{"compound": "AgCdHgAlTe4", "space_group": "I-4", "method": "HSE06", "atomic volume [Å³/atom]": 33.0}
{"compound": "Ba5SrO6", "space_group": "C2/m", "method": "SevenNet-0 (machine-learned potential)", "G_H [GPa]": 32.07, "Young's modulus E in the Hill approximation [GPa]": 83.02, "VRH Poisson's ratio": 0.294, "polycrystalline longitudinal sound velocity [km/s]": 4.412, "aggregate shear-wave velocity V_S [km/s]": 2.383, "elastic Debye temperature θ_D [K]": 285.6}
{"compound": "Hf3VS8", "space_group": "P2/m", "system": "Ta substituting for Hf (site 1 of 3), 1 in 6", "method": "PET-OMat-S (machine-learned potential)", "remark": "doubtful: it includes the strain energy of another functional's geometry", "ΔE_sub [eV]": 1.64}
{"compound": "SrCaRhGa", "space_group": "R3m", "method": "r2SCAN", "density of states within about 0.2 eV of the Fermi energy [states/eV per atom]": 0.687}
{"compound": "Ba2O", "space_group": "P4/nmm", "system": "(100) slab, 7.6-Å-thick slab", "method": "MS-PBEl", "density of states within about 0.2 eV of the Fermi energy [states/eV per atom]": 1.041}
{"compound": "Nb2Te", "space_group": "P4/nmm", "method": "HSE06+D3(BJ)", "calculated E_g [eV]": 0.00}
{"compound": "La5Ag4Cu", "space_group": "P4/mmm", "system": "(101) slab, 10.8-Å-thick slab", "method": "HSE06", "remark": "doubtful: it includes the strain energy of another functional's geometry", "surface formation energy [J m-2]": 0.94}
{"compound": "CsKCd2P2", "space_group": "P-3m1", "system": "(11-20) slab, 8.8-Å-thick slab", "method": "PET-MAD-S 1.6 (machine-learned potential)", "surface formation energy [J m-2]": 0.48}
{"compound": "Zr6IrSn2", "space_group": "P-62m", "system": "Bi substituting for Sn, 1 in 6", "method": "SevenNet-0 (machine-learned potential)", "ΔE_sub [eV]": 0.30}
{"compound": "BaMgS2O8", "space_group": "R-3", "method": "HSE06", "calculated largest spacing between adjacent energy levels near the Fermi level [eV]": 8.160, "calculated HOMO-LUMO energy gap ΔE_HL [eV]": 8.160}
{"compound": "HfWPd2Si2", "space_group": "Pmn21", "method": "optB86b-vdW", "remark": "doubtful: it includes the strain energy of another functional's geometry", "enthalpy of formation [eV/atom]": -0.57}
{"compound": "Ta2Pd9Zn", "space_group": "P4/mmm", "system": "neutral Ta-site vacancy, 24-site supercell, all Δμ = 0 relative to the elemental phases", "method": "r²SCAN+SOC", "remark": "doubtful: it includes the strain energy of another functional's geometry", "defect formation enthalpy ΔH_f [eV]": 2.84}
{"compound": "Ba3NbCr2O9", "space_group": "P-3m1", "system": "neutral Ba-site vacancy (site 2 of 2), supercell of 30 atoms", "method": "AM05", "density of states within about 0.4 eV of the Fermi energy [states/eV per atom]": 0.414, "near-E_F spin polarization [%]": -12.64, "net μ_spin per cell [Bohr magnetons]": 0.590, "maximum atom-resolved spin moment [Bohr magnetons]": 2.407}
{"compound": "Ca4Al2N", "system": "(110) thin film, ~8 Å thick, indexed on the ordered crystal's axes, outermost Ca replaced by Mg", "method": "PBEsol", "work function [eV]": 3.39}
{"compound": "CaIrAl3Ga3", "space_group": "P4mm", "method": "r2SCAN", "atomic volume [Å³/atom]": 18.8}
{"compound": "In3GaTe4", "space_group": "Cmmm", "system": "substitutional Pb impurity at the Ga site, on 1 of 4 sublattice sites", "method": "PBEsol", "density of states within about 0.4 eV of the Fermi energy [states/eV per atom]": 0.426}
{"compound": "tellurium(VI) oxide (TeO3)", "space_group": "C2/m", "method": "N12-SX", "conduction-band effective mass [m₀]": 0.49}
{"compound": "ScMoCr4", "space_group": "F-43m", "method": "PBEsol", "incompressibility [GPa]": 220}
{"compound": "SrYGa", "space_group": "P4/nmm", "system": "neutral Y-site vacancy, 24-site supercell, all Δμ = 0 relative to the elemental phases", "method": "r²SCAN+SOC", "remark": "doubtful: it includes the strain energy of another functional's geometry", "defect formation enthalpy ΔH_f [eV]": 2.44}
{"compound": "Ce3AlN", "space_group": "Pm-3m", "method": "PBEsol", "density of states within about 0.4 eV of the Fermi energy [states/eV per atom]": 2.685, "near-E_F spin polarization [%]": 34.28, "maximum atom-resolved spin moment [Bohr magnetons]": 0.468}
{"compound": "AgAs2", "space_group": "P21/c", "system": "(001) slab, 15.4-Å-thick slab", "method": "r2SCAN", "ionisation energy [eV]": 4.92}
{"compound": "V6WSi", "space_group": "Pm-3", "system": "neutral Si-site vacancy, 32-site supercell, all Δμ = 0 relative to the elemental phases", "method": "r²SCAN+SOC", "defect formation enthalpy ΔH_f [eV]": 5.32}
{"compound": "YbFe4Ge2", "space_group": "P42/mnm", "system": "(001) slab, 9.4-Å-thick slab", "method": "r2SCAN", "remark": "doubtful: it includes the strain energy of another functional's geometry", "surface formation energy [J m-2]": 1.51}
{"compound": "ScIn2CrO6", "space_group": "R3", "method": "mBJ", "conduction-band effective mass [m₀]": 0.52}
{"compound": "ZrNiSi", "space_group": "P4/nmm", "system": "(001) slab, 6.3-Å-thick slab", "method": "r2SCAN", "average nearest-neighbor distance ⟨d_NN⟩ [Å]": 2.497, "distance between the top and bottom atomic planes of the slab [Å]": 3.884, "minimum distance between any two atoms [Å]": 2.394}
{"compound": "InGa3BP5", "space_group": "R3m", "system": "(11-20) slab, 5.7-Å-thick slab", "method": "rev-vdW-DF2", "remark": "doubtful: it includes the strain energy of another functional's geometry", "surface formation energy [J m-2]": 0.71}
{"compound": "B2 ScAg", "system": "(110) slab, 7.2-Å-thick slab", "method": "r2SCAN", "average nearest-neighbor distance ⟨d_NN⟩ [Å]": 2.885, "distance between the top and bottom atomic planes of the slab [Å]": 4.794, "minimum distance between any two atoms [Å]": 2.826}
{"compound": "NbN", "space_group": "I41md", "method": "r2SCAN", "atomic volume [Å³/atom]": 10.9, "lab value": "NbN (Fm-3m): volume = 10.52 Å³/atom (diffraction)"}
{"compound": "NbRhPtCu", "space_group": "I-4m2", "system": "(100) slab, 7.8-Å-thick slab", "method": "r2SCAN", "work function [eV]": 4.64}
{"compound": "GaAlTeSe", "space_group": "P3m1", "system": "neutral antisite Se on the Ga sublattice (next to 1 Al and 3 Te), supercell of 48 atoms", "method": "LDA", "remark": "doubtful: the moment doesn't fit the electron count, so bands are partly filled on this k-mesh", "net μ_spin per cell [Bohr magnetons]": 0.873, "maximum atom-resolved spin moment [Bohr magnetons]": 0.399}
{"compound": "Bi3AsTe3", "space_group": "P21/m", "system": "(010) surface, 8.6 Å film", "method": "PET-OMAD-S (machine-learned potential)", "surface formation energy [J m-2]": 0.28}
{"compound": "Mg3AgCu2", "space_group": "P4/mmm", "system": "neutral C interstitial defect, 24-site supercell, all Δμ = 0 relative to the elemental phases", "method": "HSE06", "remark": "doubtful: it includes the strain energy of another functional's geometry", "defect formation enthalpy ΔH_f [eV]": 2.18}